Simulation summary

Al-doped polar orthorhombic ZrO<sub>2</sub> (Pca2₁) with Al on 6.25% of cation sites and charge-compensating vacancies on 1.56% of O sites, film orientation (111), +1% biaxial strain, Zr<sub>30</sub>Al<sub>2</sub>O<sub>63</sub> simulation cell, one quasi-random structure / r²SCAN (remark: not checked against measurements) / a lattice parameter: 5.307 Å / lattice constant b: 5.067 Å / lattice parameter c: 5.087 Å
w-AlN with Be at 18.8% of the metal sites and charge-balancing vacancies at 6.25% of the N sites, stress-free, Al<sub>39</sub>Be<sub>9</sub>N<sub>45</sub> SQS supercell, one configuration / LDA (remark: not checked against measurements) / a lattice parameter: 3.069 Å / lattice parameter c: 4.875 Å
perovskite-type BaTiO<sub>3</sub> in which hafnium replaces 3 of the titanium atoms in 8 formula units, one fully relaxed SQS supercell, Cm symmetry, a<sub>pc</sub> ≤ b<sub>pc</sub> ≤ c<sub>pc</sub> / r2SCAN+rVV10 (remark: not checked against measurements) / unit cell parameter a: 4.040 Å / lattice parameter b: 4.089 Å / c: 4.089 Å / cell volume per formula unit: 67.54 Å³ / mean octahedron–anion–octahedron bond angle: 174.3 degrees / maximum angular distortion of the unit cell from 90°: 0.2 degrees
Hf<sub>0.5</sub>Zr<sub>0.5</sub>O<sub>2</sub>, polar orthorhombic phase (Pca21), stress-free, Hf<sub>16</sub>Zr<sub>16</sub>O<sub>64</sub> SQS supercell, one configuration / HSE06 / a lattice parameter: 5.256 Å / lattice constant b: 5.046 Å / lattice parameter c: 5.072 Å
(Mg, Hf)-codoped GaN in the rocksalt structure (25% and 25% of cation sites, respectively), stress-free, Ga<sub>24</sub>Mg<sub>12</sub>Hf<sub>12</sub>N<sub>48</sub> SQS supercell, one configuration / r2SCAN+rVV10 (remark: not checked against measurements) / a lattice parameter: 4.348 Å
MoSi2 (I4/mmm), C11b structure, under a constant hydrostatic pressure of 4 GPa / PBEsol / unit-cell parameter a: 3.172 Å / c: 7.785 Å [expt.: MoSi2 (tetragonal, I4/mmm) at ambient pressure: a = 3.206, c = 7.848 Å]
Ni-doped polar orthorhombic HfO<sub>2</sub> (Pca2₁) with Ni on 6.25% of cation sites and charge-compensating vacancies on 3.12% of O sites, stress-free, Hf<sub>30</sub>Ni<sub>2</sub>O<sub>62</sub> SQS supercell, one configuration / LDA (remark: not checked against measurements) / a lattice parameter: 5.160 Å / lattice constant b: 4.973 Å / lattice parameter c: 5.010 Å
ZB AlN containing 8.33% calcium and 8.33% titanium (cation basis), stress-free, Al<sub>40</sub>Ca<sub>4</sub>Ti<sub>4</sub>N<sub>48</sub> SQS supercell, one configuration / r²SCAN (remark: not checked against measurements) / a lattice parameter: 4.458 Å
h-BN-like Al<sub>0.67</sub>Sc<sub>0.33</sub>N with 18.8% Ge and 6.25% compensating vacancies on the cation sublattice, constrained to be planar, stress-free, Al<sub>20</sub>Sc<sub>16</sub>Ge<sub>9</sub>N<sub>48</sub> SQS supercell, one configuration / LDA (remark: not checked against measurements) / a lattice parameter: 3.421 Å / lattice parameter c: 4.286 Å
(Zn, Hf)-codoped AlN in the rocksalt structure (8.33% and 8.33% of cation sites, respectively), stress-free, Al<sub>40</sub>Zn<sub>4</sub>Hf<sub>4</sub>N<sub>48</sub> SQS supercell, one configuration / r²SCAN (remark: not checked against measurements) / a lattice parameter: 4.126 Å
halite-type GaN with lutetium replacing 41.7% of the host cations, stress-free, Ga<sub>28</sub>Lu<sub>20</sub>N<sub>48</sub> SQS supercell, one configuration / PBEsol (remark: not checked against measurements) / a lattice parameter: 4.498 Å
polar o-HfO<sub>2</sub> co-doped with cation-site Sc (12.5%) and anion-site F (6.25%), stress-free, Hf<sub>28</sub>Sc<sub>4</sub>O<sub>60</sub>F<sub>4</sub> SQS supercell, one configuration / r2SCAN+rVV10 (remark: not checked against measurements) / a lattice parameter: 5.227 Å / lattice constant b: 5.018 Å / lattice parameter c: 5.056 Å
Li2PtGa (F-43m) / r²SCAN / unit-cell parameter a: 6.0133 Å [expt.: a = 6.069 Å (diffraction)]
wurtzite ZnO doped with 66.7% Mg on the cation sites, film orientation (0001), 0% biaxial strain, Mg<sub>32</sub>Zn<sub>16</sub>O<sub>48</sub> simulation cell, one quasi-random structure / PBEsol (remark: not checked against measurements) / a lattice parameter: 3.267 Å / lattice parameter c: 5.124 Å
Si-doped rutile TiO<sub>2</sub> (1 Si replacing Ti in 8 formula units), (110) thin film, -2% in-plane biaxial strain, C2/m structure, parent rutile axes a ≤ b / PBEsol (remark: not checked against measurements; for one orientation of the dopants) / unit cell parameter a: 4.544 Å / lattice parameter b: 4.544 Å / c: 2.855 Å / cell volume per formula unit: 29.45 Å³ / maximum angular distortion of the unit cell from 90°: 2.4 degrees
Li2CdPb (Fm-3m) / PBEsol / unit-cell parameter a: 6.736 Å [expt.: a = 6.69 Å (diffraction)]